Simulation summary

LDA run on rhombohedral ordered Cd0.4Hg0.6Te (space group R3m, rhombohedral) finished: mean atomic volume = 34.0 Å3/atom
LDA run on tetragonal ordered In0.2Al0.8Sb (space group I-4m2, tetragonal), -1.6% biaxial strain in the (001) plane finished: E_strain = 4.022 meV atom⁻¹, average of the two in-plane principal stresses (tension taken as positive) = -1.403 GPa
MACE-MPA-0 (machine-learned potential) run on rhombohedral ordered Cd0.8Zn0.2S0.2Se0.8 (space group R3m, rhombohedral) finished: E_form = -0.64 eV per atom
DD-PBE0 run on triclinic PtS2Cl6 (space group P-1, triclinic), at 2 GPa finished: theoretical direct gap Eg,dir = 3.377 eV
r2SCAN run on orthorhombic Ta3CN2 (space group Amm2, orthorhombic) finished: lattice constant a = 2.923 Å, lattice constant b = 9.184 Å, c lattice constant = 5.194 Å, theoretical density = 13.88 g/cm³, mean nearest-neighbour distance = 2.091 Å
PET-OMAD-S (machine-learned potential) run on hexagonal NbB4 (space group P63/mmc, hexagonal) (remark: without LO-TO splitting) finished: maximum zone-center phonon frequency (no LO-TO splitting) = 906 cm⁻¹
TM run on trigonal VMoSe3Te (space group P3m1, trigonal) (remark: doubtful: it includes the strain energy of another functional's geometry) finished: E_form = -0.64 eV per atom
r2SCAN run on In2Ga2As3Sb (space group P3m1) finished: lattice constant a = 4.228 Å, c lattice constant = 14.05 Å, theoretical density = 5.462 g/cm³, mean nearest-neighbour distance = 2.554 Å, shortest center-to-vertex distance in the In coordination polyhedron = 2.614 Å, longest center-to-vertex distance in the In coordination polyhedron = 2.820 Å
HSE06 run on LaTiN2 (space group R-3m) (remark: without LO-TO splitting) finished: maximum zone-center phonon frequency (no LO-TO splitting) = 603 cm⁻¹
HSE06 run on orthorhombic TiRhNiCu (space group Pmmm, orthorhombic) finished: mean atomic volume = 12.6 Å3/atom
HISS run on hexagonal Ti4RuAlN2 (space group P-6m2, hexagonal) finished: theoretical energy gap = 0.00 eV
MS2 run on rhombohedral LaPdGaZn (space group R3m, rhombohedral) finished: density of electronic states g(E) within roughly 0.2 eV on either side of the Fermi level = 0.827 states/eV per atom, average electron speed at the Fermi level = 4.041 10⁵ m/s
PBEsol run on trigonal BaAg2Te2 (space group P-3m1, trigonal) finished: reciprocal of the direction-averaged inverse hole effective mass = 0.183 m_0
PET-OMAD-S+D3(BJ) (machine-learned potential) run on CH2N4 (space group P1) finished: mean atomic volume = 10.1 Å3/atom
r2SCAN+rVV10 run on trigonal RbAu3Te2 (space group P-3m1, trigonal) finished: theoretical energy gap = 1.48 eV
PET-OMat-S (machine-learned potential) run on MoRu2 (space group P63/mmc) finished: E_form = 0.05 eV per atom
LDA run on zincblende indium(III) nitride finished: mean atomic volume = 15.0 Å3/atom [experiment: InN (P63mc): volume = 15.39 Å³/atom (diffraction)]
r2SCAN run on SrIn2S4 (space group I422) finished: reciprocal of the direction-averaged inverse hole effective mass = 0.923 m_0
HSE06 run on CsNa2Bi (space group Fm-3m) finished: theoretical direct gap Eg,dir = 0.508 eV
PBEsol run on SrAuGa3 (space group I4mm) finished: mean atomic volume = 20.7 Å3/atom
HSE06 run on cubic HfTiMoPd (space group F-43m, cubic) finished: C44 = 66.56 GPa, Voigt-Reuss-Hill Poisson ratio ν_VRH = 0.305, longitudinal sound velocity vl (polycrystalline) = 5.124 km s⁻¹, polycrystalline shear wave velocity = 2.712 km s⁻¹, θD from elastic constants = 353.9 K
HISS run on orthorhombic SbO2At (space group Cmcm, orthorhombic) finished: theoretical energy gap = 0.00 eV
HSE06 run on hexagonal Ni3AuSn2 (space group P6/mmm, hexagonal), on the lattice of Ni3InSn2 finished: net magnetic moment μ = 0.04 Bohr magnetons per atom
HSE06 run on trigonal Pd2In3 (space group P-3m1, trigonal), -2.4% biaxial strain in the (0001) plane (remark: doubtful: the k-mesh, or the interpolation on it, may be too coarse; without LO-TO splitting) finished: maximum zone-center phonon frequency (no LO-TO splitting) = 183 cm⁻¹